{"formula": "TiSi2O6", "sg": "C2", "case": "+1.5% isotropic strain within the (001) plane", "xc": "rigid-ion Morse (force field)", "lowest zone-center optical phonon frequency (negative if imaginary) [cm^-1]": 106.2}
{"formula": "ordered Si0.25Ge0.75", "sg": "Cmcm", "xc": "PET-OMat-S (machine-learned potential)", "lowest zone-center optical phonon frequency (negative if imaginary) [cm^-1]": 60.13}
{"formula": "WTeSe", "case": "2D sheet", "xc": "PBEsol", "lowest zone-center optical phonon frequency (negative if imaginary) [cm^-1]": 81.49}
{"formula": "ordered Ge0.25Si0.75", "sg": "R3m", "case": "under an applied pressure of 2 GPa", "xc": "PBEsol", "lowest zone-center optical phonon frequency (negative if imaginary) [cm^-1]": 84.74}
{"formula": "ordered Cd0.5Zn0.5Te", "sg": "R3m", "xc": "PBEsol", "lowest zone-center optical phonon frequency (negative if imaginary) [cm^-1]": 33.78}
{"formula": "ordered SnS1.75Te0.25", "sg": "R3m", "xc": "SevenNet-l3i5 (machine-learned potential)", "lowest zone-center optical phonon frequency (negative if imaginary) [cm^-1]": 46.55}
{"formula": "ZnSiN2", "sg": "P3m1", "case": "-1% uniaxial strain along [0001]", "xc": "PBEsol", "lowest zone-center optical phonon frequency (negative if imaginary) [cm^-1]": 160.9}
{"formula": "WSSe", "sg": "P-6m2", "case": "-0.8% isotropic strain within the (0001) plane", "xc": "PET-MAD-S 1.6+D3(BJ) (machine-learned potential)", "lowest zone-center optical phonon frequency (negative if imaginary) [cm^-1]": 12.82}
{"formula": "ordered In0.4Al0.6Bi", "sg": "R3m", "xc": "PET-OMat-S (machine-learned potential)", "lowest zone-center optical phonon frequency (negative if imaginary) [cm^-1]": 17.70}
{"formula": "Ag2Cu3AuSn2", "sg": "Pm", "xc": "MACE-MPA-0 (machine-learned potential)", "lowest zone-center optical phonon frequency (negative if imaginary) [cm^-1]": 38.39}
{"formula": "ordered Ga0.4Al0.6As", "sg": "I-4m2", "case": "-0.8% isotropic strain within the (001) plane", "xc": "PBE", "lowest zone-center optical phonon frequency (negative if imaginary) [cm^-1]": 58.55}
{"formula": "AlInO3", "sg": "R32", "xc": "SevenNet-0 (machine-learned potential)", "lowest zone-center optical phonon frequency (negative if imaginary) [cm^-1]": 140.0}
{"formula": "Si2P2O", "sg": "Cmc2_1", "xc": "SevenNet-l3i5 (machine-learned potential)", "lowest zone-center optical phonon frequency (negative if imaginary) [cm^-1]": 113.7}
{"formula": "ordered WS1.75Te0.25", "sg": "P3m1", "xc": "PET-OMAD-S+D3(BJ) (machine-learned potential)", "lowest zone-center optical phonon frequency (negative if imaginary) [cm^-1]": 21.20}
{"formula": "RuCo2NiSi8", "sg": "P4/mmm", "xc": "MACE-MPA-0 (machine-learned potential)", "lowest zone-center optical phonon frequency (negative if imaginary) [cm^-1]": 102.2}
{"formula": "BaSrHf2O6", "sg": "Fm-3m", "xc": "PBE", "lowest zone-center optical phonon frequency (negative if imaginary) [cm^-1]": -114.7}
{"formula": "rhombohedral antimony triiodide", "case": "+1% isotropic strain within the (0001) plane", "xc": "PBE+D3(BJ)", "lowest zone-center optical phonon frequency (negative if imaginary) [cm^-1]": 35.88, "ε∞ (isotropic average)": 7.484, "orientationally averaged refractive index in the long-wavelength limit": 2.736, "observed": "unstrained SbI3 (R-3): electronic permittivity = 5.3 (in the basal plane), refractive index = 2.78 (at 589 nm, 298 K)"}
{"formula": "Hg2SnS3", "sg": "P-3m1", "xc": "PET-OMat-S (machine-learned potential)", "lowest zone-center optical phonon frequency (negative if imaginary) [cm^-1]": -65.88}
{"formula": "InTaC2", "sg": "P6_3mc", "xc": "PBE", "lowest zone-center optical phonon frequency (negative if imaginary) [cm^-1]": 47.24}
{"formula": "MoSi2-type Au2Al", "case": "-2% uniaxial strain parallel to [001]", "xc": "EAM (force field)", "lowest zone-center optical phonon frequency (negative if imaginary) [cm^-1]": 94.75}
{"formula": "Co6PtNi", "sg": "P-6m2", "xc": "EAM (force field)", "lowest zone-center optical phonon frequency (negative if imaginary) [cm^-1]": 102.2}
{"formula": "K2TaAsO6", "sg": "Fm-3m", "xc": "PBEsol", "lowest zone-center optical phonon frequency (negative if imaginary) [cm^-1]": 191.0, "ε∞ (isotropic average)": 4.967, "orientationally averaged refractive index in the long-wavelength limit": 2.229, "birefringence (ne − no)": 0.000}
{"formula": "ZnO (zinc oxide)", "xc": "BLYP+D3(BJ)", "lowest zone-center optical phonon frequency (negative if imaginary) [cm^-1]": 108.4}
{"formula": "2H-tin disulfide", "sg": "P-3m1", "case": "shear strain of +1.5% between the [11-20] and [0001] directions", "xc": "MACE-MPA-0+D3(BJ) (machine-learned potential)", "lowest zone-center optical phonon frequency (negative if imaginary) [cm^-1]": 199.3}